Relaxed structures from a DFT study of interstitial Ru in Sb2S3 (Pnma)

They can include metastable forms and reference structures, such as a clean host or a free molecule. Learned potentials proposed many of the starting structures, and made any amorphous part.

A periodic cell (RuS36Sb24, charge +4), relaxed in DD-RSH-CAM with forces of up to 0.18 eV/Å left:
61
Lattice="0 0 -11.2231 0 -11.4668 0 -11.522 0 0" pbc="T T T"
Sb -11.512 -10.352 -11.185
Sb -7.715 -10.372 -11.212
Sb -9.576 -7.034 -10.552
Sb -5.689 -7.108 -10.43
Sb -1.949 -7.082 -10.406
S -9.618 -1.48 -10.104
S -5.498 -1.227 -10.037
S -2.159 -1.226 -10.029
Ru -3.851 -11.069 -9.665
S -9.598 -9.351 -9.602
S -5.587 -9.393 -9.35
S -2.037 -9.391 -9.377
S -7.624 -6.469 -8.815
S -0.015 -6.441 -8.807
S -3.811 -6.276 -8.695
Sb -7.743 -2.463 -8.686
Sb -11.497 -2.441 -8.701
Sb -3.842 -2.509 -8.558
S -7.656 -0.424 -7.324
S -3.847 -0.401 -7.34
S -0.026 -0.416 -7.308
Sb -11.464 -8.331 -7.126
Sb -7.666 -8.349 -7.112
Sb -3.797 -8.245 -7.135
S -9.595 -3.277 -6.884
S -5.699 -3.357 -6.655
S -1.969 -3.348 -6.635
S -9.555 -7.166 -5.969
S -5.789 -7.186 -5.909
S -1.801 -7.184 -5.895
Sb -9.597 -1.088 -5.665
Sb -5.844 -1.157 -5.498
Sb -1.828 -1.153 -5.48
Sb -3.816 -4.51 -4.883
Sb -11.492 -4.595 -4.742
Sb -7.671 -4.602 -4.74
S -11.451 -10.044 -4.564
S -7.757 -10.046 -4.582
S -3.853 -9.919 -4.649
S -11.486 -2.264 -3.96
S -7.698 -2.276 -3.956
S -3.839 -2.304 -3.853
Sb -5.81 -8.843 -3.472
Sb -1.879 -8.846 -3.457
Sb -9.603 -8.97 -3.242
S -5.783 -5.193 -3.143
S -1.859 -5.185 -3.142
S -9.586 -5.148 -3.078
S -5.823 -11.038 -2.074
S -1.871 -11.033 -2.067
S -9.59 -11 -1.696
Sb -5.728 -3.224 -1.563
Sb -1.905 -3.222 -1.554
Sb -9.572 -3.167 -1.369
S -3.836 -8.082 -1.252
S -0.043 -8.149 -0.974
S -7.607 -8.142 -0.95
Sb -3.851 -10.418 -0.838
S -3.813 -4.328 -0.373
S -11.514 -4.295 -0.266
S -7.632 -4.304 -0.274

A periodic cell (RuS36Sb24, charge +4, net moment 2 μB), relaxed in DD-RSH-CAM with forces of up to 0.11 eV/Å left:
61
Lattice="0 0 -11.2231 0 -11.4668 0 -11.522 0 0" pbc="T T T"
Sb -9.581 -7.031 -10.583
Sb -5.693 -7.089 -10.38
Sb -1.951 -7.057 -10.388
S -5.406 -1.178 -10.182
S -9.631 -1.465 -10.084
S -2.136 -1.26 -10.086
Ru -3.82 -11.01 -9.603
S -9.603 -9.327 -9.597
S -2.039 -9.416 -9.419
S -5.605 -9.383 -9.31
S -7.633 -6.454 -8.801
S -0.043 -6.446 -8.798
Sb -3.826 -2.589 -8.807
S -3.805 -6.288 -8.673
Sb -11.498 -2.439 -8.712
Sb -7.788 -2.442 -8.667
S -3.84 -0.532 -7.371
S -7.617 -0.416 -7.311
S -0.044 -0.43 -7.297
Sb -11.491 -8.332 -7.113
Sb -7.678 -8.348 -7.121
Sb -3.815 -8.248 -7.082
S -9.569 -3.262 -6.921
S -5.748 -3.409 -6.555
S -1.924 -3.406 -6.569
S -9.583 -7.172 -5.986
S -5.803 -7.174 -5.903
S -1.812 -7.167 -5.872
Sb -9.589 -1.071 -5.653
Sb -5.825 -1.192 -5.476
Sb -1.827 -1.194 -5.486
Sb -3.831 -4.488 -4.96
Sb -11.52 -4.597 -4.702
Sb -7.649 -4.592 -4.713
S -11.458 -10.028 -4.57
S -7.757 -10.031 -4.586
S -3.865 -9.908 -4.648
S -11.452 -2.252 -3.939
S -7.719 -2.264 -3.916
S -3.833 -2.323 -3.844
Sb -5.811 -8.826 -3.471
Sb -1.894 -8.837 -3.455
Sb -9.602 -8.937 -3.276
S -5.792 -5.215 -3.124
S -1.852 -5.196 -3.114
S -9.59 -5.159 -3.022
S -5.814 -11.024 -2.061
S -1.883 -11.038 -2.072
S -9.574 -10.985 -1.758
Sb -5.741 -3.251 -1.565
Sb -1.896 -3.238 -1.541
Sb -9.577 -3.207 -1.382
S -3.849 -8.031 -1.28
S -7.617 -8.122 -0.954
S -0.042 -8.137 -0.984
Sb -3.842 -10.356 -0.855
S -3.815 -4.334 -0.332
S -7.625 -4.291 -0.232
S -0.006 -4.285 -0.214
Sb -11.437 -10.368 -0.023
Sb -7.737 -10.366 -0.014

A periodic cell (RuS36Sb24, net moment 2 μB), relaxed in DD-RSH-CAM:
61
Lattice="0 0 -11.2231 0 -11.4668 0 -11.522 0 0" pbc="T T T"
Sb -3.733 -10.396 -11.185
Sb -7.698 -10.309 -11.212
Sb -9.597 -6.995 -10.375
Sb -5.75 -6.989 -10.385
Sb -1.912 -6.865 -10.381
S -1.957 -1.741 -10.21
S -9.624 -1.507 -10.172
S -5.794 -1.512 -10.17
Ru -1.931 -11.02 -9.406
S -9.669 -9.233 -9.421
S -5.685 -9.24 -9.447
Sb -11.482 -2.712 -8.929
Sb -3.943 -2.721 -8.922
Sb -7.707 -2.587 -8.93
S -1.896 -8.831 -8.832
S -7.664 -6.291 -8.716
S -11.413 -6.156 -8.632
S -3.937 -6.169 -8.64
S -3.673 -0.537 -7.672
S -0.2 -0.53 -7.67
S -7.7 -0.561 -7.403
Sb -11.476 -8.148 -7.137
Sb -3.842 -8.148 -7.122
Sb -7.659 -8.182 -7.031
S -9.664 -3.389 -6.665
S -5.714 -3.387 -6.671
S -1.919 -3.467 -6.643
Sb -1.941 -1.14 -5.854
S -1.903 -7.157 -5.816
S -9.449 -7.051 -5.761
S -5.854 -7.06 -5.751
Sb -9.564 -1.181 -5.638
Sb -5.848 -1.185 -5.643
Sb -7.663 -4.596 -4.873
Sb -11.484 -4.505 -4.897
Sb -3.828 -4.508 -4.895
S -11.515 -10.044 -4.525
S -7.688 -10 -4.513
S -3.881 -10.045 -4.523
S -7.698 -2.154 -4.04
S -11.504 -2.271 -3.909
S -3.857 -2.272 -3.914
Sb -1.933 -8.994 -3.307
Sb -9.618 -8.974 -3.23
Sb -5.766 -8.965 -3.232
S -1.915 -5.178 -3.179
S -9.523 -5.107 -3.149
S -5.818 -5.115 -3.149
S -1.938 -11.041 -1.835
S -9.556 -10.977 -1.746
S -5.798 -10.963 -1.723
Sb -1.903 -3.174 -1.735
Sb -5.76 -3.171 -1.55
Sb -9.569 -3.163 -1.541
S -7.688 -8.065 -0.948
S -3.665 -8.096 -0.78
S -0.163 -8.107 -0.789
S -11.489 -4.285 -0.42
S -3.833 -4.277 -0.406
S -7.662 -4.293 -0.306
Sb -0.167 -10.423 -0.004

A periodic cell (RuS36Sb24, charge +5, net moment 3 μB), relaxed in DD-RSH-CAM with forces of up to 0.10 eV/Å left:
61
Lattice="0 0 -11.2231 0 -11.4668 0 -11.522 0 0" pbc="T T T"
Sb -11.436 -10.357 -11.216
Sb -9.589 -7.018 -10.599
Sb -1.954 -7.099 -10.374
Sb -5.671 -7.158 -10.33
S -5.383 -1.155 -10.198
S -9.629 -1.456 -10.11
S -2.126 -1.303 -10.058
Ru -3.829 -11.048 -9.613
S -9.593 -9.318 -9.605
S -2.027 -9.417 -9.383
S -5.599 -9.41 -9.242
S -7.591 -6.457 -8.804
S -0.063 -6.451 -8.801
Sb -0.003 -2.431 -8.753
S -3.818 -6.312 -8.668
Sb -3.806 -2.601 -8.707
Sb -7.803 -2.443 -8.656
S -3.856 -0.502 -7.377
S -7.616 -0.405 -7.32
S -0.033 -0.424 -7.317
Sb -7.683 -8.353 -7.105
Sb -11.5 -8.341 -7.103
Sb -3.825 -8.301 -7.05
S -9.552 -3.257 -6.93
S -5.76 -3.394 -6.558
S -1.956 -3.381 -6.65
S -9.587 -7.148 -6.011
S -5.804 -7.18 -5.904
S -1.814 -7.175 -5.871
Sb -9.601 -1.061 -5.683
Sb -1.826 -1.195 -5.517
Sb -5.853 -1.195 -5.44
Sb -3.852 -4.491 -4.936
Sb -7.654 -4.577 -4.756
Sb -11.506 -4.607 -4.698
S -11.441 -10.025 -4.551
S -7.75 -10.021 -4.579
S -3.86 -9.918 -4.642
S -11.461 -2.248 -3.979
S -7.719 -2.262 -3.908
S -3.833 -2.316 -3.846
Sb -5.802 -8.819 -3.467
Sb -1.888 -8.826 -3.469
Sb -9.585 -8.914 -3.281
S -5.79 -5.208 -3.153
S -1.857 -5.195 -3.131
S -9.598 -5.146 -3.051
S -5.812 -11.011 -2.063
S -1.875 -11.018 -2.075
S -9.562 -10.949 -1.736
Sb -5.741 -3.261 -1.574
Sb -1.911 -3.249 -1.541
Sb -9.584 -3.196 -1.371
S -3.836 -8.014 -1.259
S -0.054 -8.116 -0.969
Sb -3.834 -10.353 -0.852
S -7.589 -8.093 -0.937
S -3.822 -4.366 -0.358
S -7.636 -4.313 -0.268
S -0.01 -4.296 -0.23
Sb -7.733 -10.353 -0.003

A periodic cell (RuS36Sb24, charge -2), relaxed in r2SCAN+rVV10 with forces of up to 0.23 eV/Å left:
61
Lattice="0 0 -11.2231 0 -11.4668 0 -11.522 0 0" pbc="T T T"
Sb -1.975 -6.739 -10.675
Sb -9.804 -6.844 -10.312
Sb -5.689 -6.798 -10.259
S -9.644 -1.45 -10.198
S -1.931 -1.477 -10.184
S -5.765 -1.429 -10.18
S -1.947 -9.039 -9.724
S -5.851 -9.151 -9.586
S -9.495 -9.114 -9.506
Sb -11.516 -2.66 -8.999
Sb -3.875 -2.634 -8.998
Sb -7.697 -2.551 -8.917
S -0.288 -6.303 -8.752
S -3.643 -6.332 -8.73
S -7.607 -6.156 -8.603
Ru -1.941 -7.891 -7.608
S -3.778 -0.653 -7.411
S -0.04 -0.658 -7.431
S -7.695 -0.497 -7.443
Sb -7.637 -8.174 -7.044
Sb -11.275 -9.064 -6.893
Sb -4.086 -9.076 -6.84
S -9.585 -3.43 -6.665
S -5.777 -3.423 -6.679
S -1.896 -3.527 -6.567
S -9.681 -7.152 -6.026
S -5.62 -7.155 -5.942
Sb -5.732 -1.175 -5.677
Sb -9.602 -1.143 -5.731
S -1.926 -6.857 -5.571
Sb -1.915 -1.25 -5.548
Sb -3.75 -4.664 -4.903
Sb -7.647 -4.597 -4.869
Sb -0.013 -4.618 -4.885
S -7.711 -9.952 -4.566
S -0.166 -9.948 -4.554
S -3.708 -9.951 -4.452
S -11.5 -2.266 -3.88
S -7.665 -2.299 -3.933
S -3.859 -2.252 -3.906
Sb -1.923 -8.431 -3.522
Sb -9.544 -8.856 -3.196
Sb -5.847 -8.813 -3.168
S -9.54 -5.204 -3.095
S -5.77 -5.211 -3.093
S -1.914 -5.067 -3.081
S -9.672 -10.946 -1.861
S -5.755 -10.935 -1.86
S -1.88 -10.826 -1.757
Sb -9.54 -3.16 -1.626
Sb -5.777 -3.163 -1.642
Sb -1.9 -2.98 -1.608
S -7.714 -8.038 -1.245
S -3.983 -7.99 -1.115
S -11.373 -7.945 -1.021
S -11.513 -4.216 -0.411
S -3.807 -4.195 -0.387
S -7.652 -4.255 -0.319
Sb -3.82 -10.261 -0.131
Sb -0.028 -10.27 -0.104
Sb -7.677 -10.185 0.001

A periodic cell (RuS36Sb24, charge +1, atomic moments summing to 0.8 μB), relaxed in r2SCAN+rVV10 with forces of up to 0.16 eV/Å left:
61
Lattice="0 0 -11.2231 0 -11.4668 0 -11.522 0 0" pbc="T T T"
Sb -7.699 -10.232 -10.96
Sb -5.754 -6.937 -10.356
Sb -1.938 -6.841 -10.366
Sb -9.589 -6.918 -10.316
S -1.862 -1.778 -10.267
S -9.6 -1.531 -10.195
S -5.766 -1.492 -10.199
Ru -1.861 -11.051 -9.539
S -5.758 -9.257 -9.442
S -9.652 -9.23 -9.415
Sb -11.414 -2.81 -8.959
Sb -3.908 -2.734 -8.965
Sb -7.661 -2.604 -8.933
S -1.901 -8.869 -8.848
S -7.683 -6.307 -8.617
S -11.413 -6.154 -8.566
S -3.982 -6.192 -8.587
S -3.499 -0.424 -7.876
S -0.1 -0.548 -7.689
S -7.694 -0.532 -7.433
Sb -11.498 -8.214 -7.131
Sb -3.902 -8.23 -7.077
Sb -7.687 -8.266 -6.98
S -1.904 -3.468 -6.681
S -9.614 -3.409 -6.67
S -5.669 -3.361 -6.705
Sb -1.9 -1.117 -5.91
S -1.942 -7.176 -5.838
S -9.451 -7.136 -5.663
S -5.867 -7.139 -5.699
Sb -9.607 -1.137 -5.737
Sb -5.868 -1.209 -5.573
Sb -11.47 -4.491 -4.919
Sb -3.816 -4.511 -4.899
Sb -7.647 -4.609 -4.841
S -3.926 -10.015 -4.561
S -0.052 -10.019 -4.571
S -7.761 -10.114 -4.313
S -7.672 -2.147 -4.024
S -3.857 -2.262 -3.902
S -11.501 -2.244 -3.932
Sb -1.992 -8.889 -3.411
Sb -9.702 -8.902 -3.24
Sb -5.801 -8.942 -3.168
S -1.9 -5.211 -3.19
S -5.782 -5.161 -3.124
S -9.506 -5.107 -3.137
S -1.978 -11.01 -1.942
Sb -1.876 -3.18 -1.76
S -5.703 -10.986 -1.672
S -9.842 -10.984 -1.629
Sb -5.739 -3.168 -1.55
Sb -9.541 -3.14 -1.498
S -7.723 -8.075 -0.917
S -3.705 -8.038 -0.763
S -0.169 -7.964 -0.83
S -11.463 -4.328 -0.429
S -3.8 -4.291 -0.396
S -7.64 -4.338 -0.285
Sb -0.209 -10.315 -0.194
Sb -3.743 -10.414 -0.052

A periodic cell (RuS36Sb24, charge -2), relaxed in r2SCAN+rVV10 with forces of up to 0.16 eV/Å left:
61
Lattice="0 0 -11.2231 0 -11.4668 0 -11.522 0 0" pbc="T T T"
Sb -1.955 -6.718 -10.661
Sb -9.772 -6.834 -10.289
Sb -5.68 -6.802 -10.269
S -1.933 -1.465 -10.194
S -9.643 -1.446 -10.199
S -5.764 -1.425 -10.184
S -1.943 -9.03 -9.717
S -5.846 -9.15 -9.588
S -9.506 -9.116 -9.507
Sb -11.518 -2.648 -9.008
Sb -3.873 -2.627 -9.011
Sb -7.697 -2.551 -8.913
S -3.638 -6.328 -8.729
S -0.281 -6.3 -8.74
S -7.621 -6.169 -8.605
Ru -1.938 -7.881 -7.598
S -3.774 -0.657 -7.408
S -0.046 -0.659 -7.425
S -7.694 -0.5 -7.441
Sb -7.641 -8.195 -7.038
Sb -11.28 -9.068 -6.885
Sb -4.082 -9.076 -6.847
S -9.585 -3.434 -6.676
S -5.775 -3.43 -6.687
S -1.897 -3.534 -6.564
S -9.68 -7.16 -6.023
S -5.627 -7.157 -5.951
Sb -9.607 -1.153 -5.728
Sb -5.73 -1.183 -5.681
S -1.928 -6.868 -5.547
Sb -1.915 -1.256 -5.541
Sb -3.747 -4.685 -4.911
Sb -7.653 -4.6 -4.875
Sb -0.03 -4.641 -4.894
S -7.709 -9.941 -4.572
S -3.719 -9.947 -4.455
S -0.16 -9.944 -4.543
S -11.501 -2.278 -3.885
S -7.667 -2.303 -3.939
S -3.858 -2.264 -3.907
Sb -1.928 -8.464 -3.478
Sb -9.546 -8.842 -3.191
Sb -5.85 -8.801 -3.171
S -9.538 -5.21 -3.098
S -5.774 -5.216 -3.096
S -1.914 -5.072 -3.08
S -9.659 -10.937 -1.859
S -5.762 -10.922 -1.857
S -1.889 -10.815 -1.767
Sb -5.776 -3.168 -1.65
Sb -9.539 -3.167 -1.633
Sb -1.898 -2.976 -1.628
S -7.713 -8.027 -1.236
S -3.985 -7.979 -1.112
S -11.369 -7.938 -1.027
S -11.516 -4.209 -0.414
S -3.804 -4.187 -0.393
S -7.652 -4.253 -0.32
Sb -3.82 -10.246 -0.117
Sb -0.034 -10.25 -0.101
Sb -7.679 -10.192 -0.025

A periodic cell (RuS36Sb24, charge +1, atomic moments summing to 0.8 μB), relaxed in r2SCAN+rVV10 with forces of up to 0.12 eV/Å left:
61
Lattice="0 0 -11.2231 0 -11.4668 0 -11.522 0 0" pbc="T T T"
Sb -7.58 -10.431 -11.219
Sb -0.025 -10.26 -11.024
Sb -9.583 -6.966 -10.387
Sb -1.914 -6.928 -10.34
Sb -5.786 -6.834 -10.336
S -5.715 -1.772 -10.272
S -9.61 -1.488 -10.197
S -1.919 -1.524 -10.186
Ru -5.686 -11.071 -9.491
S -9.584 -9.271 -9.446
S -1.982 -9.217 -9.408
Sb -3.743 -2.812 -8.97
Sb -7.746 -2.745 -8.997
Sb -11.511 -2.612 -8.954
S -5.726 -8.874 -8.833
S -11.517 -6.307 -8.644
S -7.802 -6.194 -8.594
S -3.742 -6.15 -8.572
S -7.351 -0.432 -7.869
S -3.978 -0.537 -7.725
S -0.004 -0.543 -7.428
Sb -7.723 -8.225 -7.077
Sb -3.813 -8.204 -7.119
Sb -11.517 -8.243 -6.995
S -5.739 -3.473 -6.677
S -9.514 -3.378 -6.694
S -1.947 -3.399 -6.677
Sb -5.747 -1.117 -5.917
S -5.78 -7.181 -5.812
S -9.697 -7.118 -5.713
S -1.768 -7.109 -5.675
Sb -1.9 -1.135 -5.723
Sb -9.702 -1.205 -5.592
Sb -11.483 -4.613 -4.859
Sb -7.65 -4.515 -4.897
Sb -3.786 -4.493 -4.904
S -3.887 -10.022 -4.566
S -7.767 -10.033 -4.54
S -0.103 -10.086 -4.35
S -11.519 -2.131 -4.039
S -7.684 -2.268 -3.892
S -3.826 -2.244 -3.914
Sb -5.833 -8.918 -3.381
Sb -2.033 -8.885 -3.251
Sb -9.652 -8.961 -3.164
S -5.737 -5.211 -3.173
S -9.629 -5.153 -3.128
S -1.821 -5.095 -3.132
S -5.798 -11.03 -1.91
Sb -5.715 -3.162 -1.781
S -9.618 -10.991 -1.684
S -2.142 -10.976 -1.625
Sb -9.585 -3.164 -1.551
Sb -1.859 -3.131 -1.497
S -0.03 -8.066 -0.922
S -7.537 -8.074 -0.759
S -4.011 -7.969 -0.834
S -7.649 -4.274 -0.386
S -3.777 -4.307 -0.42
S -11.481 -4.329 -0.279
Sb -4.035 -10.302 -0.163

A periodic cell (RuS36Sb24, charge -1, atomic moments summing to 0.9 μB), relaxed in r2SCAN+rVV10 with forces of up to 0.11 eV/Å left:
61
Lattice="0 0 -11.2231 0 -11.4668 0 -11.522 0 0" pbc="T T T"
Sb -3.786 -10.387 -11.21
Sb -7.681 -10.312 -11.216
S -1.95 -1.171 -10.606
Sb -1.948 -6.989 -10.525
Sb -9.621 -6.914 -10.418
Sb -5.76 -6.914 -10.416
S -9.664 -1.408 -10.145
S -5.706 -1.418 -10.099
S -1.938 -9.255 -9.51
S -9.61 -9.172 -9.434
S -5.784 -9.17 -9.416
Sb -11.221 -3.268 -9.244
Sb -4.114 -3.263 -9.206
Sb -7.697 -2.526 -9.057
S -3.809 -6.333 -8.686
S -0.052 -6.335 -8.693
S -7.697 -6.209 -8.675
Ru -1.864 -2.054 -8.543
S -0.189 -0.563 -7.353
S -7.719 -0.504 -7.432
S -3.601 -0.535 -7.36
Sb -7.666 -8.246 -7.181
Sb -11.503 -8.321 -7.085
Sb -3.832 -8.327 -7.095
S -9.554 -3.441 -6.456
S -5.802 -3.422 -6.532
S -1.9 -3.329 -6.431
S -5.727 -7.157 -5.906
S -1.905 -7.15 -5.898
S -9.603 -7.14 -5.902
Sb -9.676 -1.091 -5.774
Sb -5.635 -1.109 -5.796
Sb -1.919 -0.993 -5.484
Sb -11.504 -4.501 -4.775
Sb -7.68 -4.502 -4.795
Sb -3.841 -4.497 -4.787
S -7.726 -9.989 -4.551
S -3.856 -9.935 -4.502
S -0.049 -9.926 -4.494
S -3.936 -2.224 -3.799
S -11.446 -2.258 -3.732
S -7.663 -2.284 -3.68
Sb -9.611 -8.908 -3.232
Sb -5.818 -8.933 -3.23
Sb -1.957 -8.75 -3.245
S -9.589 -5.172 -3.014
S -5.712 -5.179 -3.013
S -1.94 -5.091 -3.048
S -9.59 -10.967 -1.772
S -5.807 -10.993 -1.782
S -1.937 -10.84 -1.814
Sb -9.52 -3.059 -1.679
Sb -5.798 -3.084 -1.669
Sb -1.903 -2.935 -1.591
S -11.514 -8.024 -0.992
S -7.689 -8.035 -0.961
S -3.877 -8.014 -0.989
S -0.065 -4.237 -0.375
S -7.656 -4.198 -0.298
S -3.74 -4.228 -0.299
Sb -0.048 -10.376 -0.004
